{"compound": "Mn12Ge5", "space_group": "R32", "method": "PET-OMat-S (machine-learned potential)", "bulk modulus [GPa]": 89}
{"compound": "Y2TaCo2", "space_group": "Immm", "method": "SevenNet-0 (machine-learned potential)", "bulk modulus [GPa]": 105}
{"compound": "CdIn2SnAs3P", "space_group": "Cc", "method": "PET-OMAD-S (machine-learned potential)", "bulk modulus [GPa]": 55}
{"compound": "ZrTiCu", "space_group": "Cmmm", "method": "PBEsol", "bulk modulus [GPa]": 125}
{"compound": "palladium monotelluride (PdTe)", "space_group": "Fm-3m", "method": "PBEsol", "bulk modulus [GPa]": 114}
{"compound": "Lu3O4At", "space_group": "P4/mmm", "method": "PET-MAD-S 1.6 (machine-learned potential)", "bulk modulus [GPa]": 68}
{"compound": "Mn2CoPt2Fe3", "space_group": "Amm2", "method": "PET-OMat-S (machine-learned potential)", "bulk modulus [GPa]": 154}
{"compound": "Ti3ZrC3", "space_group": "Cmcm", "method": "PBEsol", "bulk modulus [GPa]": 207}
{"compound": "Sr4Sn3O10", "space_group": "I4/mmm", "method": "MACE-MPA-0 (machine-learned potential)", "bulk modulus [GPa]": 130}
{"compound": "YIrP", "space_group": "P-6m2", "method": "vdW-DF2", "bulk modulus [GPa]": 115}
{"compound": "Pd5Ag2Sb", "space_group": "I4/mmm", "method": "PBEsol", "bulk modulus [GPa]": 166}
{"compound": "Nb4LiAlC2", "space_group": "P-6m2", "method": "PET-OMat-S (machine-learned potential)", "bulk modulus [GPa]": 88}
{"compound": "Ti3Ir", "space_group": "P4/mmm", "method": "PBEsol", "bulk modulus [GPa]": 179}
{"compound": "NaLaSi2O6", "space_group": "P4/mmm", "method": "PBEsol", "bulk modulus [GPa]": 227}
{"compound": "Ta3Cr4", "space_group": "I4/mmm", "method": "r²SCAN", "bulk modulus [GPa]": 236}
{"compound": "CAsF5N2OTe2", "space_group": "P2_1/c", "method": "SevenNet-0+D3(BJ) (machine-learned potential)", "remark": "doubtful: it relaxed to a cell whose proportions differ from the given one's by over 8%", "bulk modulus [GPa]": 14}
{"compound": "BaAgInGa2", "space_group": "Imm2", "method": "SevenNet-l3i5 (machine-learned potential)", "bulk modulus [GPa]": 46}
{"compound": "niobium carbide (NbC)", "space_group": "P-6m2", "experiment": "NbC (Fm-3m): bulk modulus 320 GPa (298 K, isothermal)", "method": "HSE06", "bulk modulus [GPa]": 295}
{"compound": "Al4Si3GeO14", "space_group": "R-3m", "method": "MACE-MPA-0 (machine-learned potential)", "bulk modulus [GPa]": 240}
{"compound": "CuCoPtPd", "space_group": "Pmmm", "method": "PET-OMat-S (machine-learned potential)", "bulk modulus [GPa]": 161}
{"compound": "AgBiS", "space_group": "P1", "method": "PBEsol", "bulk modulus [GPa]": 47}
{"compound": "Ga2Al5As4Sb3", "space_group": "R3m", "method": "PET-OMat-S (machine-learned potential)", "bulk modulus [GPa]": 55}
{"compound": "WSn4C5", "space_group": "P3m1", "method": "PET-MAD-S 1.6 (machine-learned potential)", "bulk modulus [GPa]": 151}
{"compound": "trititanium aluminide (Ti3Al)", "space_group": "Pm-3n", "experiment": "Ti3Al (P63/mmc): bulk modulus 113 GPa", "method": "r²SCAN", "bulk modulus [GPa]": 117}